Calculations on olivine magnesium manganese silicate with HSE yield a theoretical direct gap Eg^dir of 4.61 eV.

With HSE, we obtain for Ba3FeN3 [P63/m] a theoretical direct gap Eg^dir of 0.43 eV.

With HSE, we obtain for K2CuSb [#63] a theoretical direct gap Eg^dir of 1.97 eV, a theoretical E_gap with SO coupling of 1.75 eV and a theoretical minimum direct band gap with spin-orbit coupling of 1.96 eV.

With HSE, we obtain for BiAuSnTe3 [P21/m] a theoretical direct gap Eg^dir of 1.19 eV, a theoretical E_gap with SO coupling of 0.56 eV and a theoretical minimum direct band gap with spin-orbit coupling of 0.72 eV.

Calculations on Ac2U2O7 [Fd-3m] with HSE yield a theoretical direct gap Eg^dir of 1.71 eV.

With r²SCAN, we obtain for ZnZrF6 [R-3] a theoretical direct gap Eg^dir of 6.77 eV.

With HSE, we obtain for CuCrZrS4 [Cm] a theoretical direct gap Eg^dir of 1.66 eV.

Calculations on Rb4Te2S5 [#8] with HSE yield a theoretical direct gap Eg^dir of 2.24 eV, a theoretical E_gap with SO coupling of 2.16 eV and a theoretical minimum direct band gap with spin-orbit coupling of 2.24 eV.

With HSE, we obtain for PbSn3Br8 [#166] a theoretical direct gap Eg^dir of 2.82 eV, a theoretical E_gap with SO coupling of 2.55 eV and a theoretical minimum direct band gap with spin-orbit coupling of 2.64 eV.

With r2SCAN+rVV10, we obtain for C26H28CoN2O10 [#2] a theoretical direct gap Eg^dir of 1.76 eV.

With HSE, we obtain for CsCl-type strontium oxide a theoretical direct gap Eg^dir of 4.39 eV and a theoretical E_gap with SO coupling of 4.33 eV. Experimentally, SrO (Fm-3m) has a smallest direct gap of 5.79 eV (at X, at an unstated temperature, by optical measurements, on a single crystal) and a band gap of 5.8 eV.

With HSE, we obtain for KMgZnCl5 [C2/c] a theoretical direct gap Eg^dir of 6.04 eV and a theoretical E_gap with SO coupling of 6.03 eV.

With HSE, we obtain for NaNpH2Cl8 [#2] a theoretical direct gap Eg^dir of 2.65 eV.

Calculations on C8H8N2S [#2] with HSE yield a theoretical direct gap Eg^dir of 3.01 eV and a theoretical E_gap with SO coupling of 2.95 eV.

With r²SCAN, we obtain for K2LiIrF6 [Fm-3m] a theoretical direct gap Eg^dir of 2.93 eV and a theoretical E_gap with SO coupling of 2.66 eV.

With HSE, we obtain for Co4InO8 [#12] a theoretical direct gap Eg^dir of 2.23 eV.

With HSE, we obtain for LiW6CCl18 [#1] a theoretical direct gap Eg^dir of 1.06 eV.

Calculations on CdIn4Sb4Se [#160] with HSE yield a theoretical direct gap Eg^dir of 0.32 eV, a theoretical E_gap with SO coupling of 0.06 eV and a theoretical minimum direct band gap with spin-orbit coupling of 0.06 eV.

With HSE, we obtain for Tl3Bi(AsO4)2 [#164] a theoretical direct gap Eg^dir of 4.07 eV, a theoretical E_gap with SO coupling of 3.23 eV and a theoretical minimum direct band gap with spin-orbit coupling of 3.70 eV.

Calculations on RbKTl2Br4 [#10] with HSE yield a theoretical direct gap Eg^dir of 4.07 eV, a theoretical E_gap with SO coupling of 3.86 eV and a theoretical minimum direct band gap with spin-orbit coupling of 3.86 eV.

Calculations on Cu4O(SeO3)3 [#2] with HSE yield a theoretical direct gap Eg^dir of 3.28 eV.

With HSE, we obtain for Ba2SrAl2Sb4 [#12] a theoretical direct gap Eg^dir of 0.31 eV, a theoretical E_gap with SO coupling of 0.22 eV and a theoretical minimum direct band gap with spin-orbit coupling of 0.26 eV.

Calculations on FrSc(CO3)2 [#15] with HSE yield a theoretical direct gap Eg^dir of 5.68 eV, a theoretical E_gap with SO coupling of 5.37 eV and a theoretical minimum direct band gap with spin-orbit coupling of 5.68 eV.

With HSE, we obtain for C4H12B10O4 [P-1] a theoretical direct gap Eg^dir of 6.16 eV and a theoretical E_gap with SO coupling of 6.16 eV.

Calculations on TlPuBr5 [C2/c] with HSE yield a theoretical direct gap Eg^dir of 1.71 eV.

Calculations on K2BiScTe4 [P2/m] with HSE yield a theoretical direct gap Eg^dir of 2.17 eV, a theoretical E_gap with SO coupling of 1.39 eV and a theoretical minimum direct band gap with spin-orbit coupling of 1.39 eV.

With r2SCAN+rVV10, we obtain for C9H3Cl3O3 [#19] a theoretical direct gap Eg^dir of 3.55 eV.

With HSE, we obtain for Ba2CeZnS5 [Cmc21] a theoretical direct gap Eg^dir of 2.10 eV, a theoretical E_gap with SO coupling of 1.77 eV and a theoretical minimum direct band gap with spin-orbit coupling of 1.99 eV.

With r2SCAN+rVV10, we obtain for C6H6Br2O3 [C2/c] a theoretical direct gap Eg^dir of 3.76 eV.

With HSE, we obtain for Li2UTe3 [#12] a theoretical direct gap Eg^dir of 1.62 eV.

Calculations on RbK3Au2Sb2 [Pm] with HSE yield a theoretical direct gap Eg^dir of 1.55 eV, a theoretical E_gap with SO coupling of 1.40 eV and a theoretical minimum direct band gap with spin-orbit coupling of 1.48 eV.

Calculations on KMgMoF6 [#74] with r2SCAN+U yield a theoretical direct gap Eg^dir of 4.01 eV.